- CaLaTi2O6 [Fm-3m]: PBE+U+SOC average volume per atom 12.1 A^3/atom
- VWS3Se [P3m1]: PBE+D3(BJ) net magnetization 0.13 Bohr magnetons per atom
- Cd2Al3GaS8 [C2], (010) in-plane biaxial strain of +4.5%: GGA-PBEsol conduction-band effective mass 0.24 m0
- alpha-B6O, under uniaxial strain of -1.6% in the [1-100] direction: r²SCAN+rVV10 (remark: doubtful) mh* (harmonic average over directions) 0.518 m0
- InAl2N3 [Cm], (010) in-plane biaxial strain of +1%: GGA-PBEsol average volume per atom 12.2 A^3/atom
- rutile TiO2, under an applied pressure of 4.5 GPa: DFT-LDA theoretical minimum direct energy gap 1.762 eV [lab value: TiO2 (rutile, P42/mnm) at ambient pressure: smallest direct gap = 3.2 eV]
- wurtzite GaAs, (10-10) in-plane biaxial strain of +1%: HSE06@PBE theoretical band gap Eg 1.05 eV [lab value: unstrained GaAs (zincblende, F-43m): band gap = 1.43 eV]
- MgZnSSe [P3m1], (0001) in-plane biaxial strain of +2.4%: GGA-PBEsol (remark: without LO-TO splitting) ω_max(Γ) 334 cm^-1
- ZnGeN2 [R3m]: optB88-vdW lowest optical phonon frequency at Γ (imaginary shown as negative) 127.8 cm^-1
- MgTiO3 [I4/mcm]: GGA-PBE theoretical band gap Eg 2.18 eV [lab value: MgTiO3 (R-3): band gap = 3.7 eV (298 K)]
- GaAlAsSb [P3m1]: PET-OMat-S (machine-learned potential) lowest optical phonon frequency at Γ (imaginary shown as negative) 55.48 cm^-1
- Zn2GeSiN4 [Pc], -0.5% biaxial strain in the (100) plane: GGA-PBE conduction-band effective mass 0.25 m0
- CsCuO2 [Cmcm]: GGA-PBEsol maximum distance from O to its first-shell neighbors 1.827 Å
- L12 Fe3Ni: PET-OMat-S (machine-learned potential) average volume per atom 10.4 A^3/atom
- Rh [Fm-3m]: GGA-PBE DOS within ~0.2 eV of EF 1.389 states/eV per atom, average electron speed at the Fermi level 5.827 10⁵ m/s, isotropic shear modulus μ (Hill approximation) 155.5 GPa, Young's modulus (Voigt–Reuss–Hill average) 388.7 GPa, C11 415.9 GPa, C12 180.8 GPa [lab value: shear modulus = 149.19 GPa (298 K, average of experimental values), Young's modulus = 378 GPa (fcc, 293 K, dynamic), C11 = 412.6 GPa (single crystal, 300 K), C12 = 194 GPa (fcc, 300 K)]
- CrNi3 [R-3m], -3.6% biaxial strain in the (0001) plane: GGA-PBE theoretical band gap Eg 0.00 eV
- HoCoB4 [Pbam]: GGA-PBE heat of formation -0.61 eV/atom
- ideal beta-cristobalite GeO2, under an applied pressure of 1.5 GPa: GLLB-SC (remark: doubtful) mh* (harmonic average over directions) 2.188 m0
- SrZrO3 [P4/mbm]: GGA-PBEsol structural energy difference relative to the Pm-3m form -36.01 meV/atom
- HfTi7Si8 [Pm]: RPBE DOS within ~0.4 eV of EF 0.403 states/eV per atom
- PtAs2 [P-3m1]: r²SCAN+rVV10 DOS within ~0.4 eV of EF 0.440 states/eV per atom
- GeSi11 [Cm], (001) in-plane biaxial strain of -1.6%: GLLB-SC theoretical minimum direct energy gap 1.016 eV
- LiFe6Ge3Si [R3m], -3.6% strain along the [0001] axis, no transverse cell relaxation: GGA-PBE nearest-neighbor distance averaged over all atoms 2.387 Å, shortest Li–neighbor distance in the first coordination shell 2.356 Å, maximum distance from Li to its first-shell neighbors 2.358 Å
- Y2HfTiO7 [Cm], under an applied pressure of 10 GPa: GGA-PBE (remark: doubtful) conduction-band effective mass 2.79 m0